Simulation summary

crystal  symmetry  system  experiment  method  remark  result
cubic perovskite YAlO3  -  -  -  DFT-PBEsol  -  C44 152.7 GPa
Th3Ge2  P4/mbm  -2.25% biaxial strain in the (001) plane, other dimensions held  -  DFT-PBEsol  -  DOS within ~0.2 eV of E_F 0.815 states/eV per atom; strain energy E_s 18.45 meV per atom; mean in-plane normal stress in the tension-positive convention -5.397 GPa
NaLiS2  P-6m2  -  -  MS2  doubtful: it includes the strain energy of another functional's geometry  E_f -0.97 eV/atom
Si3Sn  P-4m2  (001) biaxial strain, ε_∥ = +1.6%, ε_⊥ = 0  -  DFT-PBEsol  -  calculated electronic band gap 0.29 eV
Au8WSSe6  P3m1  same cell size and shape as In8WSSe6  -  rVV10  -  DOS within ~0.4 eV of E_F 0.760 states/eV per atom
rhodochrosite (MnCO3)  R-3c  (10-10) in-plane biaxial strain of -0.5%  -  SCAN  -  magnetization M 0.00 μ_B/atom
CdZnO2  P-4m2  -  -  DFT (LDA)  -  volume per atom 13.4 Å^3/atom
NaLaZr2O6  P4/mmm  external pressure of 12 GPa  -  DFT-r2SCAN  doubtful  directional harmonic mean hole mass ⟨1/m_h*⟩⁻¹ 1.403 m_0
CsNdTi2O6  P4/mmm  -  -  SevenNet-0 (machine-learned potential)  -  E_f -2.92 eV/atom
Si2CSn  R3m  external pressure of 8 GPa  -  DFT (LDA)  -  volume per atom 14.8 Å^3/atom
CoCrO3  R3c  -  -  DFT-r2SCAN  -  magnetization M 0.60 μ_B/atom
Hf4CN2  I-4m2  -  -  PET-OMat-S (machine-learned potential)  -  frequency of the lowest Γ-point optical mode (negative values denote imaginary frequencies) 129.0 cm-1
TaNbAl10  P312  -  -  rev-vdW-DF2  doubtful  DOS within ~0.4 eV of E_F 0.487 states/eV per atom
Co6HfZr2Si6  C2/m  +1.5% uniaxial strain along [100], other dimensions held  -  PET-OMat-S (machine-learned potential)  -  strain energy E_s 2.783 meV per atom; uniaxial tensile stress (negative in compression) 4.307 GPa
CoNiTe2  R-3m  -  -  PET-OMat-S (machine-learned potential)  -  E_f 0.06 eV/atom
Al3P2As  P3m1  (10-10) biaxial strain, ε_∥ = +2.25%, ε_⊥ = 0  -  HSE06@PBE  -  calculated electronic band gap 1.95 eV
LaPb2TaO6  R-3  shear strain of +2.4% between the [11-20] and [0001] directions  -  DFT-PBE  -  strain energy E_s 1.344 meV per atom; stress in shear 1.131 GPa
WMoSTe3  P3m1  (0001) in-plane biaxial strain of +2.4%  -  rev-vdW-DF2  -  strain energy E_s 13.20 meV per atom; mean in-plane normal stress in the tension-positive convention 3.698 GPa
cubic HfO2  Fm-3m  -  volume = 11.15 Å³/atom (diffraction)  DFT-PBE  -  volume per atom 11.0 Å^3/atom
LaPd2  P6/mmm  (0001) in-plane biaxial strain of +2%  -  DFT-PBEsol  -  calculated electronic band gap 0.00 eV
GeO2  Pccn  -  -  DFT-PBEsol  -  electron effective mass 0.40 m_0
layered LiCoO2  R-3m  +4.5% strain along [0001], no Poisson relaxation  -  DFT (LDA)  -  strain energy E_s 10.34 meV per atom; uniaxial tensile stress (negative in compression) 9.370 GPa
HfZrMnSi4  Cmcm  -  -  DFT-PBE  -  largest on-site spin moment 2.000 Bohr magnetons
Li16Sb2N8O  R-3  -  -  mBJ  -  directional harmonic mean hole mass ⟨1/m_h*⟩⁻¹ 1.072 m_0